First-principles data

With r2SCAN, we obtain for Al2W3O12 (R32) a calculated minimum direct band gap of 4.54 eV. Calculations on Cr2TiTe4 (C2/m) with PBE yield a total magnetic moment per atom of 1.10 μ_B/atom. Calculations on Mg(OH)2·H2O (Cc) with r2SCAN+D3 yield a decomposition energy (negative if stable) of 26 meV/atom. With r2SCAN, we obtain for La3In (Pmmn) an atomic volume of 32.6 A^3/atom. As measured, La3In (Pm-3m) has a volume of 32.88 Å³/atom (diffraction). With r2SCAN+rVV10, we obtain for NaSbO2(OH)2 (Fdd2) a total magnetic moment per atom of 0.00 μ_B/atom. Calculations on NaAuSe2 (C2/m) with HSE06 yield a formation energy of -0.55 eV per atom. Calculations on Fe3TiO6 (P-1) with r2SCAN+U yield a crystallographic density Dx of 4.99 g/cm^3 and a decomposition energy (negative if stable) of 24 meV/atom. Calculations on B2O3 (P6_3/m) with r2SCAN+rVV10 yield a crystallographic density Dx of 2.10 g/cm^3, a decomposition energy (negative if stable) of 48 meV/atom and an atomization energy per atom of 6.76 eV per atom. In experiments on B2O3 (amorphous), the density is 1.81 g/cm³ (quenched glass). In experiments on B2O3 (phase not stated), the cohesive energy is 3145.7 kJ/mol (298 K, enthalpy of atomisation at 298.15 K). Calculations on MnU2O6 (P4_2/mnm) with PBEsol yield a max. atomic moment of 3.95 μ_B, a net magnetization of 0.66 T and a FM stabilisation energy against the most favourable competing order of 1 meV per magnetic atom. With r2SCAN+D4, we obtain for CuF2 (Pna2_1) a formation energy of -1.82 eV per atom. Measurements on CuF2 (P21/c) find a formation enthalpy of -542.7 kJ/mol, or -1.875 eV/atom (298 K). Calculations on Pt2CuAl (P4/mmm) with r2SCAN yield a formation energy of -0.72 eV per atom. With HSE06, we obtain for Ge2Si7Cl (R-3m) a calculated minimum direct band gap of 1.86 eV.